Simulation summary

Within SCAN+rVV10, orthorhombic Co<sub>3</sub>B in Pnma, no. 62 is found to have a magnetization M of 1.04 μ_B/atom. In experiments on it, the saturation moment per atom is 0.84 μB (Fe3C type, bulk magnetic measurements).

The (10-10) surface of hexagonal W<sub>2</sub>Fe<sub>3</sub>P in P6<sub>3</sub>/mmc, no. 194 (4.1 Å thin film) was studied in HSE06, where its magnetization M equals 1.41 μ_B/atom.

Within r2SCAN+rVV10, monoclinic AgRh<sub>3</sub>Ni<sub>4</sub>Pt in Cm, no. 8 is found to have a magnetization M of 0.76 μ_B/atom.

The (0001) surface of Fe3Ni in R-3m (5.7 Å film) was studied in LDA, where its magnetization M equals 2.22 μ_B/atom.

Within GGA-PBEsol, a (110) thin film of Pd<sub>8</sub>Te (approximately 12 Å thick, with Ni on the outermost Pd sites) is found to have a magnetization M of 0.13 μ_B/atom.

monoclinic VPt<sub>2</sub>S<sub>3</sub>Se<sub>3</sub> in Cm, no. 8 was studied in r2SCAN+D3(BJ), where its magnetization M equals 0.11 μ_B/atom.

Within HSE06, the (110) surface of tetragonal FeGaAl in I4mm, no. 107 (10.7 Å thin film) is found to have a magnetization M of 0.64 μ_B/atom.

orthorhombic CoIr<sub>2</sub>Ni<sub>3</sub>GeSi<sub>5</sub> in Pmm2, no. 25 was studied in r²SCAN, where its magnetization M equals 0.05 μ_B/atom.

Within LDA (VWN), tetragonal MnAu<sub>4</sub>Ag in P4/mmm, no. 123 (remark: not the ground state) is found to have a magnetization M of 0.70 μ_B/atom.

Within r²SCAN, the (11-20) surface of rhombohedral CrTiSiN in R3m, no. 160 (5.8 Å thin film) is found to have a magnetization M of 0.75 μ_B/atom.

Within r²SCAN, tetragonal EuFe<sub>2</sub>P<sub>2</sub> in I4/mmm, no. 139 (remark: doubtful: it relaxed to a cell whose proportions differ from the given one's by over 8%) is found to have a magnetization M of 2.44 μ_B/atom. When it is measured, the saturation moment per atom is 1.34 μB (ThCr2Si2-type, powder, 2 K, magnetization vs field).

Within GGA-PBEsol, the (100) surface of tetragonal PdCo<sub>2</sub>Ge<sub>2</sub> in P4/mbm, no. 127 (10.2 Å thin film) is found to have a magnetization M of 0.12 μ_B/atom.